Calculated properties

Task: estimate the DFT-LDA result for nickeline (nickel arsenide).
Answer: average volume per atom 13.5 Å3/atom
Measurements on NiAs (P63/mmc) find a volume of 14.07 Å³/atom (diffraction).

Task: estimate the DFT (PBEsol) result for fluorite CdF2 (Fm-3m) (-1% uniaxial strain along [001]).
Answer: average volume per atom 12.9 Å3/atom
Experimentally, unstrained CdF2 (Fm-3m) has a volume of 13.03 Å³/atom (diffraction).

Task: estimate the r2SCAN meta-GGA result for fcc aluminum.
Answer: average volume per atom 15.9 Å3/atom
Measurements on it find a volume of 16.41 Å³/atom (diffraction).

Q: What does r2SCAN meta-GGA give for ZrVC2 (R3m)?
A: The average volume per atom is 13.8 Å3/atom.